r²SCAN predicts that ordered Si0.25Ge0.75N [#6] has a volume of 14.0 Å³/atom.
PBEsol gives K2PdS2 [#71] (remark: without LO-TO splitting) a top optical phonon of 322 cm-1.
PBEsol predicts that NiAs-type IrSb (ε_[1-100] = +1.2%, uniaxial) has a lowest optical phonon at the zone centre (negative if imaginary) of 42.99 cm⁻¹.
r²SCAN predicts that ScRuCo2C [#123] (under biaxial strain of -1% in the (001) plane) has a density of states within about 0.2 eV of the Fermi level of 0.421 states/eV per atom, a spin polarisation near the Fermi level of -10.55 %, a largest spin moment on one atom of 0.910 μB, an energy relative to the unstrained cell of 3.157 meV/atom and a mean in-plane stress, positive in tension of -3.970 GPa.
SCAN+rVV10 predicts that BaAuCdGe2 [#119] has a volume of 22.9 Å³/atom.
rVV10 predicts that H2Mg2O3 [#164] has an energy of formation of -2.14 eV/atom.
PBEsol predicts that PtCo2 [#63] has a volume of 12.1 Å³/atom.
PBEsol predicts that Ti2MoAu [#40] has a phonon-limited resistivity at 300 K of 94.7 μΩ cm.
HSE12s predicts that GaB3N3P [#160] has a volume of 8.6 Å³/atom.
HSE06 gives ScBiO3 [Cc] (+1.5% biaxial strain in the (001) plane) a volume of 14.1 Å³/atom. Measurements on unstrained ScBiO3 (C2) find a volume of 13.73 Å³/atom (diffraction).
r²SCAN predicts that LaTaN2S [#99] has a volume of 18.0 Å³/atom.
r2SCAN+rVV10 gives AgLaRu2Ge2 [P4mm] an energy of formation of -0.47 eV/atom.
PBEsol gives A15 Nb3Ir a density of states within about 0.4 eV of the Fermi level of 0.760 states/eV per atom, a shear modulus (Hill average) of 109.2 GPa, a Young's modulus (Hill average) of 284.5 GPa, an elastic constant C11 of 456.0 GPa, an elastic constant C12 of 133.2 GPa and an elastic constant C44 of 83.64 GPa.
r²SCAN gives GeSi7 [Cm] (-2.4% biaxial strain in the (001) plane) (remark: without LO-TO splitting) a top optical phonon of 532 cm-1.
PBEsol predicts that TlAsF4 [#5] has an elastic Debye temperature of 123.2 K.
r2SCAN+SOC predicts that delafossite PdCoO2 [R-3m] (-1.6% biaxial strain in the (10-10) plane) has a density of states within about 0.2 eV of the Fermi level of 0.113 states/eV per atom, an energy relative to the unstrained cell of 8.339 meV/atom and a mean in-plane stress, positive in tension of -8.483 GPa.
r²SCAN gives C15 NbCr2 [#227] (ε_[110] = +1.2%, uniaxial) a lowest optical phonon at the zone centre (negative if imaginary) of 193.5 cm⁻¹.
r2SCAN+D3(BJ)-ATM predicts that AlB4N5 [I-4m2] (at 5 GPa) has a volume of 6.6 Å³/atom.
HSE06 gives Mg3BN3 [P4/mmm] (started as Pmmm) (remark: doubtful: it includes the strain energy of another functional's geometry) an energy of formation of -0.89 eV/atom.
r²SCAN predicts that Pd3PtSn4 [#6] has a mean distance from Pd to its 10 nearest neighbours of 2.910 Å and a mean distance from Pt to its 10 nearest neighbours of 2.909 Å.
r²SCAN gives FeRuSi8 [#65] a bulk modulus of 154 GPa.
BEEF-vdW gives MnSe2 [P63/mmc] (remark: not the ground state) an energy of formation of -0.35 eV/atom. When MnSe2 (Pa-3) is measured, the formation enthalpy is -180.5 kJ/mol (298 K).
TASK gives Rb2HgGeSe4 [#121] (under biaxial strain of -1.5% in the (100) plane) a theoretical band gap of 2.35 eV.
PET-OMat-S (machine-learned potential) gives Sn3SiO8 [R-3] a lowest optical phonon at the zone centre (negative if imaginary) of 92.66 cm⁻¹, a mean lattice thermal conductivity at 300 K of 5.523 W/(m K), a lattice thermal conductivity across the c axis at 300 K of 5.124 W/(m K), a lattice thermal conductivity along the c axis at 300 K of 6.320 W/(m K) and a mean lattice thermal conductivity at 300 K with a single isotope of each element of 5.607 W/(m K).
r²SCAN predicts that VRh [#65] (ε_[001] = +0.8%, uniaxial) has a longest distance from V to its first shell of neighbours of 2.810 Å and a mean transverse strain of -0.194 %.
PET-OMAD-S (machine-learned potential) gives ZrTi2AgN [#123] (ε_[110] = -1%, uniaxial) an energy relative to the unstrained cell of 1.099 meV/atom and a uniaxial stress, positive in tension of -2.305 GPa.
HSE12s predicts that ZrZn2Ga [#123] has a theoretical band gap of 0.00 eV.
WC predicts that Ru3Rh2Ag [#156] (remark: doubtful: it includes the strain energy of another functional's geometry) has an energy of formation of 0.16 eV/atom.
r²SCAN predicts that LiCuGa2Se4 [#82] (ε_[110] = +1.5%, uniaxial) (remark: without LO-TO splitting) has a top optical phonon of 359 cm-1.
HSEsol predicts that AgIn3P2Se2 [P-4m2] has a theoretical band gap of 0.81 eV.
r2SCAN+SOC gives Ta2TiMoP4 [P3m1] an energy of formation of -0.97 eV/atom.
vdW-DF2 gives ordered ZnS0.6Se0.4 [#8] an energy of formation of -0.88 eV/atom.